Computed values

DFT-PBE predicts that K2CuSb (space group Cmcm, orthorhombic) has a ρ of 3.27 g/cm³, an energy relative to competing phases of 1 meV atom⁻¹ and an atomization energy per atom of 2.31 eV/atom.

r2SCAN+rVV10 predicts that BaHPO4·H2O (space group P1, triclinic) has a volume per atom of 11.1 Å³/atom.

r2SCAN+U predicts that Mg2Ni3O8 (space group C2/m) (no spin) has an E_form of -1.46 eV/atom.

In the lab, S (Fddd) shows a band gap of 2.5 eV. DFT-PBE predicts that S (elemental sulfur) (space group P3121, trigonal) has a theoretical bandgap energy of 2.49 eV.

DFT-r2SCAN predicts that MoN2 (space group P-6m2) has a ρ of 7.26 g/cm³ and an atomization energy per atom of 5.47 eV/atom.

DFT-PBE gives Mn3Os (space group I4/mmm) a ρ of 11.99 g/cm³, an energy relative to competing phases of 32 meV atom⁻¹, an atomization energy per atom of 5.01 eV/atom and a DOS at the Fermi level of 1.12 per eV per atom.

DFT-r2SCAN predicts that Li3OF (space group P63/mmc, hexagonal) has a ρ of 2.10 g/cm³, an energy relative to competing phases of 63 meV atom⁻¹ and an atomization energy per atom of 4.09 eV/atom.

DFT-r2SCAN gives LaAlMo2O6 (space group C2/m, monoclinic) a volume per atom of 13.1 Å³/atom.

DFT-HSE06 predicts that KLuO2 (space group R-3m, rhombohedral) has a theoretical E_g^dir of 5.38 eV, a ρ of 6.65 g/cm³ and an energy relative to competing phases of -158 meV atom⁻¹.

r2SCAN, harmonic predicts that Re6BeB2 (space group Pbcn) has a minimum optical phonon frequency at q = 0 (r2SCAN, imaginary given as negative) of 59 cm⁻¹, a frequency of the top phonon branch at Γ at the r2SCAN level, ignoring LO-TO splitting of 669 cm⁻¹, a softest cell-doubling zone-boundary phonon in r2SCAN (imaginary frequencies given as negative) of 32 cm⁻¹, a frequency of the most unstable phonon mode from r2SCAN (negative, or 0 if all modes are stable) of 0 cm⁻¹, a maximum phonon energy ħω_max (r²SCAN) of 671 cm⁻¹ and an average phonon frequency (r2SCAN) of 273 cm⁻¹.

DFT-r2SCAN gives CsTlO2 (space group R-3m, rhombohedral) a ρ of 8.37 g/cm³ and an atomization energy per atom of 3.16 eV/atom.

r2SCAN+D4 predicts that C4H4N2Br2 (space group P-1, triclinic) has an E_form of 0.03 eV/atom.

r2SCAN+U gives SrMnOF4 (space group P21) (remark: the magnetic order is undecided) a magnetic moment per atom of 0.43 Bohr magnetons per atom.

r2SCAN+U predicts that CoVSiO5 (space group Cc, monoclinic) has an E_form of -2.39 eV/atom.

DD-RSH-CAM with spin-orbit coupling predicts that CsAg3Se2 (space group C2/m, monoclinic) has a theoretical DD-RSH-CAM minimum direct gap minus fundamental gap of 0.00 eV.

DFT-r2SCAN gives La3Pb5 (space group Cmcm, orthorhombic) an E_form of -0.67 eV/atom.

DFT-PBE predicts that MgSnF6 (magnesium hexafluorostannate) (space group R-3, rhombohedral) has a theoretical bandgap energy of 4.97 eV.

DFT-HSE06 gives Ba2NiTcO6 (space group Fm-3m) a magnetic moment per atom of 0.00 Bohr magnetons per atom.

As measured, K2ZrF6 (Cmcm) has a volume of 14.46 Å³/atom (diffraction). DFT-HSE06 gives K2ZrF6 (potassium zirconium fluoride) (space group I4/mmm, tetragonal) a volume per atom of 24.0 Å³/atom.

DFT-PBE gives Ba2EuI4Cl2 (space group Cc, monoclinic) a ρ of 3.97 g/cm³, an energy relative to competing phases of 72 meV atom⁻¹ and an atomization energy per atom of 3.51 eV/atom.

r2SCAN+rVV10 predicts that Tl2AgVO4 (space group P21/m, monoclinic) has an E_form of -1.54 eV/atom.

DFT-r2SCAN predicts that CmTa4C5 (space group R-3m) has a bulk elastic modulus of 276 GPa.

DFT-r2SCAN predicts that half-Heusler HfRhAs has a theoretical bandgap energy of 0.70 eV.

DFT-r2SCAN gives Co5Se4 (space group R3m) a ρ of 5.89 g/cm³, an atomization energy per atom of 3.86 eV/atom and a DOS at the Fermi level of 0.418 per eV per atom.